We ran SevenNet-0 (machine-learned potential) on MnWN2 (space group P6_3/mmc, hexagonal) and found that its volume per atom is 10 Å³ per atom.
When ZnY2Pd3 (space group P4/mmm) (+1% biaxial strain in the (001) plane) is calculated with HSE06, the volume per atom is 19 Å³ per atom.
When SrCrO4 (P21/c) is measured, the volume is 14.26 Å³/atom (diffraction). When SrCrO4 (space group Pnma, orthorhombic) is calculated with PBEsol, the volume per atom is 14 Å³ per atom.
When GaBi5 (space group C2/c, monoclinic) (at p = 6 GPa) is calculated with r²SCAN+rVV10, the volume per atom is 28 Å³ per atom.
When TiSiO4 (space group Cmmm, orthorhombic) is calculated with rigid-ion Morse (force field), the volume per atom is 9 Å³ per atom.
When PtPdNi3 (space group Imm2, orthorhombic) is calculated with PBEsol, the volume per atom is 12 Å³ per atom.
We ran CHGNet 0.3.0 (machine-learned potential) on CrB-type ScSi (space group Cmcm, orthorhombic) (at p = 4 GPa) and found that its volume per atom is 17 Å³ per atom.
We ran r2SCAN on Mg2AuGaSe4 (space group I-42m) and found that its volume per atom is 25 Å³ per atom.
When Nb3Si2 (space group P4/mbm, tetragonal) (biaxially strained by -1% in the (110) plane) is calculated with PET-OMat-S (machine-learned potential), the volume per atom is 16 Å³ per atom.
We ran PBEsol on Fe2Pt3Pd2 (space group C2/m) (spins parallel) and found that its volume per atom is 14 Å³ per atom.
We ran PBEsol on Cs4In4Po3Te (space group Cm, monoclinic) and found that its volume per atom is 43 Å³ per atom.
When MgCdTeSe (space group P4/mmm) is calculated with PBEsol+D3(BJ), the volume per atom is 23 Å³ per atom.
When V5WFe4 (space group P4/mmm, tetragonal) is calculated with PBEsol, the volume per atom is 12 Å³ per atom.
We ran PBEsol on Li4RhO4 (space group I4/m) and found that its volume per atom is 10 Å³ per atom.
We ran r2SCAN on Sc6RuSe2 (space group P-62m, hexagonal) (at p = 6 GPa) and found that its volume per atom is 19 Å³ per atom.
We ran MACE-MPA-0 (machine-learned potential) on Ca2IrAlO6 (space group C2/m, monoclinic) and found that its volume per atom is 11 Å³ per atom.